According to PET-MAD-S 1.6 (machine-learned potential), tetragonal AlCaGaSe₄ (I4̄) has an E_f of -1.2 eV atom⁻¹.
At the SevenNet-0 (machine-learned potential) level, InAlO3 (R3c) (+2.25% biaxial strain in the (0001) plane) shows a lowest zone-center optical phonon frequency (negative if imaginary) of 131.4 cm-1.
According to SevenNet-l3i5+D3(BJ) (machine-learned potential), BaCaTi2O6 (Imm2) has a lowest zone-center optical phonon frequency (negative if imaginary) of -101.5 cm-1.
According to DFT (PBEsol), rhombohedral S₄Se₃Zn₇ (R3m) has a V/N of 21 Å^3/atom.
According to DFT (PBE), tetragonal CuLaS₄Y (I4mm) (at 15 GPa) has a DOS within ~0.2 eV of EF of 0.167 states/eV per atom.
At the r2SCAN meta-GGA level, triclinic Cr₃FeLi₃O₈ (P1̄) shows a maximum site-projected spin moment of 4.070 Bohr magnetons.
According to HSE06@PBE, zinc-blende CdTe (F4̄3m) has a calculated lowest direct band-gap energy E_dir of 1.443 eV. Measurements on it find a band gap of 1.5 eV (zinc blende).
According to rev-vdW-DF2, rhombohedral MoSTe (R3m) has a V/N of 21 Å^3/atom.
According to PET-MAD-S 1.6 (machine-learned potential), Li2CdGe (Fm-3m) has an E_f of -0.3 eV atom⁻¹.
According to DFT (PBE), cubic FeLa₂O₆Ti (Fm3̄m) has an E_f of -2.8 eV atom⁻¹.
According to DFT-LDA, a sheet of BSb has an ionization energy of 4.7 eV.
At the r2SCAN meta-GGA level, hexagonal SnV₃ (P6₃/mmc) (in the unit cell of Ti₃Sn) shows a DOS within ~0.2 eV of EF of 1.234 states/eV per atom.
At the DFT (PBE) level, orthorhombic O₃SrTi (Imma) ((001) plane strained biaxially by -0.8%) shows an energy relative to the unstrained structure of 1.810 meV per atom and a ⟨σ∥⟩ (tension positive) of -2.737 GPa.
At the MACE-MPA-0 (machine-learned potential) level, monoclinic IrNi₆PtSi₈ (Pm) shows a shear modulus (VRH average) of 72.82 GPa and an E_Hill of 190.9 GPa.
According to GFN1-xTB (tight binding), AlB6N7 (Fmm2) has a lowest zone-center optical phonon frequency (negative if imaginary) of -155.2 cm-1.
According to DFT (PBEsol), HfB (Fm-3m) (on the lattice of HfC) has a DOS within ~0.2 eV of EF of 0.477 states/eV per atom and a Fermi velocity averaged over the Fermi surface of 7.406 10⁵ m/s.
At the DFT-LDA level, tetragonal AlCa₂O₆Ta (I4/m) (at 12 GPa) shows a unit-cell edge length a of 5.193 Å, a unit-cell parameter c of 7.571 Å, a ρ of 6.247 g/cm^3, a mean NN distance of 1.952 Å, a minimum first-shell distance around O of 1.842 Å and a first-shell O bond distance (max.) of 1.943 Å.
At the DFT (PBE) level, trigonal AlB₅N₆ (P31m) shows a ρ of 3.440 g/cm^3, a mean NN distance of 1.595 Å, a unit-cell edge length a of 4.613 Å, a unit-cell parameter c of 4.325 Å and an average B-site bond length (4 nearest neighbors) of 1.592 Å.
At the PET-MAD-S 1.6 (machine-learned potential) level, beta-N₄Si₃ (+2% uniaxial strain parallel to [112̄0]) shows a V/N of 10 Å^3/atom. Experiment gives unstrained N4Si3 (P63/m) a volume of 10.40 Å³/atom (295 K, diffraction).
According to DFT (PBE), orthorhombic GeNa₂O₄Zn (Pmm2) has an E_f of -1.4 eV atom⁻¹.
According to PET-MAD-S 1.6 (machine-learned potential), β-Ge₃N₄ (P6₃/m) has a V/N of 12 Å^3/atom.
According to RPBE, cubic AgPt₃ (Pm3̄m) (remark: doubtful) has a DOS within ~0.2 eV of EF of 0.882 states/eV per atom.
According to DFT (PBE), orthorhombic HfO₈Si₂Sn (Cmmm) has an electron effective mass m* of 0.36 m₀.
According to PET-OMAD-S (machine-learned potential), trigonal N₈Nb₄Ta₃Zr (P3m1) ((0001) plane strained biaxially by -0.75%) has a V/N of 10 Å^3/atom.